First-principles data

Crystal & Symmetry & Case & Functional & Remark & Result & experimental value \\
\hline
IrSi & Pnma & (001) surface, outer planes as cut: Si/Si/Ir/Ir at depths of 0.0/0.8/1.7/2.3 Å, axes: 5.6 × 3.3 × 6.3 Å & RPBE//rev-vdW-DF2 & not checked against measurements & electron work function 4.79 eV & IrSi (Pnma): work function = 5.08 eV (photoemission in UHV) \\
NiSi$_{2}$ & Fm-3m & free-standing (111) nanofilm (thickness 1.24 nm), 12-atomic-layer slab, Si-terminated on both sides, unrelaxed spacing of 0.78 Å to the subsurface Ni layer, ordered F adlayer of 8 atoms/nm² on the top surface & r2SCAN & not checked against measurements & [E(slab + n F) − E(slab) − (n/2) E(F$_{2}$)]/n without ZPE -4.20 eV & - \\
MoSi$_{2}$ & I4/mmm & (100) slab, C11b phase, 16.0 Å thick slab, relaxed (1×1) surface cell, cleaved across a 1.60 Å interlayer spacing, mixed Mo–Si termination on both faces, Mo atom 0.04 Å below the topmost atom & r2SCAN & - & z − z$_{bulk}$ (z along the outward surface normal) -0.13 Å; in-plane shift Δr$_{∥}$ from the bulk lattice site 0.00 Å; net Bader charge 0.08 e; shortest molybdenum-silicon distance 2.507 Å & - \\
monoclinic ZrO2 & P21/c & Au on Zr's site & r2SCAN with HSE06 band edges & a charge may not be stable; such peaks were too low in GaN & emission peak energy for radiative hole capture in charge state -2 2.26 eV & - \\
wurtzite-phase Zn$_{0.67}$Mg$_{0.33}$O (0001) layer between two grounded Nb-terminated NbN (111) contacts & - & t = 8 cation layers, cation-ordered alloy (minority species in zigzag chains), NbN (B1) strained to lattice-match the film, monodomain state & r2SCAN+rVV10 & not checked against measurements; an interface reacted & out-of-plane strain ε$_{zz}$ in the middle of the film (vs. bulk at the same in-plane lattice constants) -0.4 % & - \\
AuAl2 & Fm-3m & randomly placed Al atoms on Au sites, 5.8 per 100 lattice sites, or 17% of the Au sites, atoms at rest, averaged over directions & LDA + Kubo-Greenwood on PBEsol geometries & not checked against measurements; spin-orbit coupling, which is left out, would probably raise it & residual (zero-temperature) resistivity 14.7 micro-ohm cm; residual resistivity per unit defect concentration 2.5 μΩ cm per % of sites & - \\
OH-terminated SiO$_{2}$(101) (α-cristobalite, single silanols, 4.9 OH nm⁻²) & - & etch step (*O)3Si(OH) + HCOOH(g) → (*O)2Si(OCHO)(OH) + *OH (HCOOH breaking the Si-O back bond), in-plane cell area of 1.63 nm² & transition-state theory on HSE06-D3(BJ)//r2SCAN+rVV10 with a ωB97M-V cluster correction & r2SCAN+rVV10 missed its lab check on barriers & log₁₀ of the barrier-crossing rate (s⁻¹ per free site) from the gas phase at 250 °C and 1 Torr -8.4; log₁₀ of the barrier-crossing rate (s⁻¹ per free site) from the gas phase at 600 °C and 1 Torr -4.8; log10 of the rate constant in s⁻¹ for reaction from the adsorbed state at 25 °C -15.5; log10 of the rate constant in s⁻¹ for reaction from the adsorbed state at 250 °C -3.7; log10 of the rate constant in s⁻¹ for reaction from the adsorbed state at 600 °C 2.6 & - \\
adsorbate-free Rh (111) facet & - & Co atom (in C10H10Co2O4; bonded to 4 C, and to 3 Rh of the surface) of reacted dicobalt hexacarbonyl tert-butylacetylene (split into C10H10Co2O4 (on Rh) and 2 × CO (on Rh)), θ = 1.01 nm⁻² & RPBE ΔSCF on r2SCAN+rVV10 geometries & its lab check passed, but had no case like this; its calibration, in a metal, may not carry over; other products may be lower; less sure for a transition metal in a compound & Co 2p3/2 binding energy (referenced to the Fermi level, calibrated to one measured line) 778.82 eV & - \\
gas-phase reaction W(NMe2)6 + H2O → W(NMe2)5(OH) + HNMe2 & - & - & PBE0-D3(BJ) & - & absolute wavenumber of the transition state's imaginary normal mode 347 1/cm; breaking O-H bond length in the transition state 1.265 Å; breaking W-N bond length in the transition state 2.349 Å; r‡(N···H), forming 1.166 Å; r‡(W···O), forming 2.574 Å & - \\
rutile SnO$_{2}$ & P4$_{2}$/mnm & diffusion of interstitial cobalt, path: the lowest for long-range travel along one line, charge +2 & PBEsol & not checked against measurements & migration energy ΔE$_{m}$ 0.24 eV; pressure derivative of the migration barrier, dE_m/dP 1.4 Å3 & - \\
an isolated pair of neutral N and In atoms & - & lowest electronic state found, relative to the separate atoms & scalar-relativistic CCSD(T) & not checked against measurements & interaction energy at a separation of 0.15 Å 11216.6 eV; interaction energy at a separation of 0.2 Å 6547.3 eV; interaction energy at a separation of 0.25 Å 4071.1 eV; interaction energy at a separation of 0.3 Å 2662.8 eV; interaction energy at a separation of 0.35 Å 1831.2 eV; interaction energy at a separation of 0.4 Å 1314.0 eV & - \\
SiH$_{3}$Cl* → SiH$_{3}$* + Cl* on the Ni/Si-terminated NiSi(010) surface (lattice parameters b < a < c) & - & - & harmonic transition-state theory on optB88-vdW//rev-vdW-DF2 & the same calculation in rev-vdW-DF2 missed its lab check on barriers; a pose with a barely broken bond is lower & 300 °C reverse rate constant per site at unit coverages, log10(k/s⁻¹) 5.0 & - \\